First-principles data

TaIn₂ (space group P4/mmm, no. 123) by HSE03 → volume per atom 21.5 A^3/atom
Heusler NbCo2Al (space group Fm-3m), -0.8% biaxial strain in the (001) plane by r2SCAN → magnetic moment per atom 0.50 μB/atom [lab value: unstrained NbCo2Al (Fm-3m): saturation moment per atom 0.338 μB (at 4.2 or 5 K)]
CaTiPt₂In (space group I4̄m2, no. 119) by PBEsol → volume per atom 20.3 A^3/atom
Al2Se5 (space group C2/m), -1% uniaxial strain along [010] by r2SCAN+rVV10 → strain energy Es 0.779 meV atom⁻¹, σ_uniaxial (tensile > 0) -0.956 GPa
SbNO (space group Cc, no. 9), -0.5% isotropic strain within the (001) plane by r2SCAN → a-axis lattice constant 7.801 Å, unit cell dimension b 7.801 Å, cell parameter along the c axis 5.288 Å, calculated density 4.171 g/cm^3, average nearest-neighbour interatomic distance 1.931 Å, min. Sb–1NN distance 1.926 Å
HfZrTiSe₆ (space group P312, no. 149) by HSE06+D3(BJ) → calculated bandgap 0.37 eV
RbK2InCl4 (space group P2/m) by HSE06 → calculated bandgap 4.35 eV
CoSi₂ (space group I4/mcm, no. 140), external pressure of 4.5 GPa by SCAN+rVV10 → density of states within about 0.2 eV of the Fermi energy 0.306 states/eV per atom
CuPb2As3 (space group Cc), -1.5% biaxial strain in the (010) plane by PBEsol → lowest ω_opt(Γ) (< 0 if imaginary) 28.90 cm⁻¹
Mg₅ZnO₆ (space group P3̄m1, no. 164), +1.5% isotropic strain within the (0001) plane by SCAN → calculated bandgap 4.10 eV
SrLa₂SnO₆ (space group R3, no. 146), external pressure of 4 GPa by WC → volume per atom 15.1 A^3/atom
Cd₂MgHg₂ZnS₆ (space group Cm, no. 8), -3% isotropic strain within the (001) plane by HSE06 → calculated Eg (direct) 1.816 eV
CsRbCaCl₄ (space group I4mm, no. 107), +1.2% isotropic strain within the (001) plane by MS2 → volume per atom 35.3 A^3/atom
Sn₃PbCl₈ (space group Cm, no. 8) by r2SCAN → harmonic mean of the directional hole effective masses 1.671 m_0, ω_max(Γ) of the simulation cell 229.9 cm⁻¹, mixing enthalpy with respect to P21/m PbCl₂ and P21/m SnCl₂ 3.820 meV atom⁻¹
HfZr₃Ta₄N₄ (space group I4mm, no. 107) by r2SCAN → a-axis lattice constant 4.712 Å, cell parameter along the c axis 15.54 Å, calculated density 11.86 g/cm^3, average nearest-neighbour interatomic distance 2.147 Å
GaAl₂P₃ (space group P3m1, no. 156), external pressure of 2 GPa by GFN1-xTB (tight binding) → volume per atom 21.2 A^3/atom
BaO₄ (space group P2/m, no. 10), lattice parameters set to CaO₄ values by rVV10 → lowest ω_opt(Γ) (< 0 if imaginary) -180.1 cm⁻¹
Sn₃GeS₂Se₆ (space group P3m1, no. 156), uniaxial strain ∥ [11̄00]: -2.4% by rVV10 → volume per atom 25.2 A^3/atom
ThSi2-type YSi₂ (space group I4₁/amd, no. 141), uniaxial strain ∥ [100]: -3% by r2SCAN+D3(BJ)-ATM+SOC → density of states within about 0.2 eV of the Fermi energy 0.357 states/eV per atom, σ_uniaxial (tensile > 0) -2.282 GPa
Au3N (space group Pm-3m) by LDA (remark: doubtful: the gap is so narrow that the bands may be inverted) → me* 0.35 m_0
YZn₂Ga₂ (space group Fmmm, no. 69) by HSE12 → calculated bandgap 0.00 eV
In₃AlSe₆ (space group R3, no. 146) by r2SCAN → lowest ω_opt(Γ) (< 0 if imaginary) 53.71 cm⁻¹
LiBiH₆ (space group P312, no. 149) by RPA@r2SCAN → formation enthalpy 0.55 eV/atom
Al2S3 (space group Cc) by r2SCAN → calculated density 2.292 g/cm^3, average nearest-neighbour interatomic distance 2.224 Å, a-axis lattice constant 6.413 Å, unit cell dimension b 11.26 Å, cell parameter along the c axis 6.360 Å, conventional-cell β 108.7 deg [lab value: Al2S3 (wurtzite): density 2550 kg/m³]
La4Ti3O12 (space group R-3), +2.4% biaxial strain in the (11-20) plane by AM05+U → calculated bandgap 3.22 eV [lab value: unstrained La4Ti3O12 (R-3): band gap 3.9 eV (powder, diffuse reflectance)]
MgCd₂PClI₂ (space group Pm, no. 6), lattice parameters set to MgCd₂AsClI₂ values by HSE06 → calculated bandgap 2.43 eV
ZnCdAl₃GaO₈ (space group P1̄, no. 2) by HSE06 → calculated density 5.306 g/cm^3, average nearest-neighbour interatomic distance 1.870 Å, a-axis lattice constant 5.782 Å, unit cell dimension b 5.812 Å, cell parameter along the c axis 5.859 Å, average distance between Ga and its 4 nearest neighbours 1.992 Å
Co8N (space group Fm-3m) by PBEsol → bulk modulus B 249 GPa
ScZrSi₂Sb₂ (space group P4mm, no. 99) by HSE06 → volume per atom 20.3 A^3/atom
Cu₂Ga₂SeS₃ (space group C2, no. 5) by r2SCAN → calculated bandgap 1.07 eV [lab value: CuGaS1.5Se0.5 (alloy, I-42d): optical gap 2.14 eV (temperature not clearly stated, probably 77 K, absorption)]
KRbTl₂O₂ (space group Cm, no. 8), -0.8% isotropic strain within the (010) plane by r2SCAN+D3(BJ) → low-frequency dielectric constant 9.4
Mg2GeSe4 (space group Fd-3m), at 1.5 GPa by PET-MAD-S 1.6 (machine-learned potential) (remark: without LO-TO splitting) → top zone-centre optical mode 330 cm⁻¹